Computed values

a learned potential, on a structure that the potential relaxed and DFT didn't predicts that Fe3AlO6 (space group R3m) has a MLIP-relaxed volume (no DFT relaxation) of 10.16 Å3/atom, a MLIP formation energy (MLIP-relaxed structure, no DFT relaxation) of -2.116 eV per atom and a ML-potential decomposition energy (negative if stable, structure relaxed by the potential and not by DFT) of 73 meV per atom. DFT (PBEsol) predicts that AgHCl3 (space group No. 62) has a magnetization M of 0.00 μB per atom. r2SCAN meta-GGA gives Dy5Rh6Sn18 (space group No. 216) an atomic volume of 23.3 Å3/atom. r2SCAN meta-GGA gives LiRuIn2 (space group No. 225) a bulk elastic modulus of 107 GPa. r2SCAN meta-GGA predicts that MoFe4Al8 (space group I4/mmm) has an enthalpy of formation of -0.23 eV per atom. DFT (PBE) gives orthorhombic BaCu2Se2 a volumetric mass density of 6.35 g/cm^3, an energy relative to competing phases of 3 meV per atom and an E_coh per atom of 3.73 eV per atom. r2SCAN+U gives FeZrCl6 (space group No. 163) an atomic volume of 26.8 Å3/atom. When FeZrCl6 (P-31c) is measured, the volume is 25.20 Å³/atom (diffraction). r2SCAN meta-GGA predicts that V3NiB3 (space group No. 63) has an energy relative to competing phases of 21 meV per atom, an E_coh per atom of 6.09 eV per atom and an electronic density of states at the Fermi level N(EF) of 0.41 per eV per atom.